According to DFT-PBEsol, Cl1 N1 Pt2 (P-4m2, No. 115) (remark: without LO-TO splitting) has a highest zone-center phonon of 739 cm-1.
At the DFT-PBEsol level, Pt1 Ru1 (R-3m, No. 166) (-0.5% equibiaxial strain in (0001)) (remark: without LO-TO splitting) shows a highest zone-center phonon of 218 cm-1.
Experiment gives O4 Ti1 Zr1 (zirconium titanate, Zr/Ti disordered, Pbcn) at ambient pressure a highest zone-centre phonon of 790 cm⁻¹ (powder, Raman spectroscopy). At the DFT-PBEsol level, O4 Ti1 Zr1 (P-4m2, No. 115) (P = 12 GPa) (remark: without LO-TO splitting) shows a highest zone-center phonon of 713 cm-1.
According to EAM (force field), Al1 Co2 Cu1 (P3m1, No. 156) (remark: without LO-TO splitting) has a highest zone-center phonon of 316 cm-1.
At the DFT (LDA) level, Sc2Ge2S5 (P-3m1) (remark: without LO-TO splitting) shows a highest zone-center phonon of 363 cm-1.
As measured, unstrained AgCl (Fm-3m) has a highest zone-centre phonon of 105 cm⁻¹ (290 K, far-infrared reflection). According to DFT (r2SCAN), rock-salt AgCl (Fm-3m) (-1.5% uniaxial strain along [001]) (remark: without LO-TO splitting) has a highest zone-center phonon of 135 cm-1.
According to MACE-MPA-0 (machine-learned potential), C2 Ta1 V1 (P4/mmm, No. 123) (remark: without LO-TO splitting) has a highest zone-center phonon of 570 cm-1.
According to DFT-PBEsol, Pb2SnTiO6 (P4/mmm) (remark: without LO-TO splitting) has a highest zone-center phonon of 745 cm-1.
Experimentally, unstrained MgO (rocksalt, Fm-3m) has a highest zone-centre phonon of 396 cm⁻¹ (single crystal, 300 K, infrared spectroscopic ellipsometry). At the MACE-MPA-0 (machine-learned potential) level, B4 MgO (-3% equibiaxial strain in (11-20)) (remark: without LO-TO splitting) shows a highest zone-center phonon of 522 cm-1.
At the DFT-PBEsol level, Pb1 S1 Se1 Zn1 (R3m, No. 160) (remark: without LO-TO splitting) shows a highest zone-center phonon of 213 cm-1.
In experiments on unstrained InAs (F-43m), the highest zone-centre phonon is 221.8 cm⁻¹ (polycrystal, 295 K, micro-Raman). According to GFN1-xTB (tight binding), zinc-blende InAs (F-43m) (+2% uniaxial strain along [111], other dimensions held) (remark: without LO-TO splitting) has a highest zone-center phonon of 221 cm-1.
Experimentally, unstrained Cd1 Te1 (F-43m) has a highest zone-centre phonon of 141 cm⁻¹ (Raman scattering). At the PET-OMAD-S (machine-learned potential) level, Cd1 Te1 (-1.5% equibiaxial strain in (001)) (remark: without LO-TO splitting) shows a highest zone-center phonon of 148 cm-1.
According to DFT-PBE, a 2D sheet of Ga1 Te1 (remark: without LO-TO splitting) has a highest zone-center phonon of 269 cm-1.
According to PBE+D3(BJ), Al1 Ga1 Se2 Te1 (R3m, No. 160) (remark: without LO-TO splitting) has a highest zone-center phonon of 338 cm-1.
According to DFT-PBEsol, a 2D sheet of Ge1 Se1 (biaxial strain ε∥ = +1%) (remark: without LO-TO splitting) has a highest zone-center phonon of 238 cm-1.
When Se4 Tl3 V1 (I-43m) is measured, the highest zone-centre phonon is 365.9 cm⁻¹ (300 K, Raman). According to DFT-PBEsol, Se4 Tl3 V1 (I-43m, No. 217) (remark: without LO-TO splitting) has a highest zone-center phonon of 374 cm-1.
At the DFT-PBEsol level, C3 Ge2 Pb1 (P3m1, No. 156) (in the unit cell of PbSi2C3) (remark: doubtful; without LO-TO splitting) shows a highest zone-center phonon of 835 cm-1.
At the EAM (force field) level, Co1 Fe2 Pt1 (Cmmm, No. 65) (remark: without LO-TO splitting) shows a highest zone-center phonon of 269 cm-1.
According to SevenNet-0 (machine-learned potential), MAX-phase Nb2CGa (remark: without LO-TO splitting) has a highest zone-center phonon of 601 cm-1.
According to SevenNet-l3i5 (machine-learned potential), C2 Mn6 Pt1 Ru1 (P4/mmm, No. 123) (remark: without LO-TO splitting) has a highest zone-center phonon of 866 cm-1.
According to DFT-PBE, Co1 Fe1 (P-6m2, No. 187) (-1.5% equibiaxial strain in (0001)) (remark: without LO-TO splitting) has a highest zone-center phonon of 302 cm-1.
At the DFT-PBEsol level, a 2D sheet of Bi1 Sb1 Se3 (biaxial strain ε∥ = +2.4%) (remark: without LO-TO splitting) shows a highest zone-center phonon of 187 cm-1.
According to DFT-PBEsol, BaFI (P4/nmm) (on the lattice of BaFBr) (remark: without LO-TO splitting) has a highest zone-center phonon of 276 cm-1.
According to DFT-PBE, InAlAsBi (P3m1) (remark: without LO-TO splitting) has a highest zone-center phonon of 268 cm-1.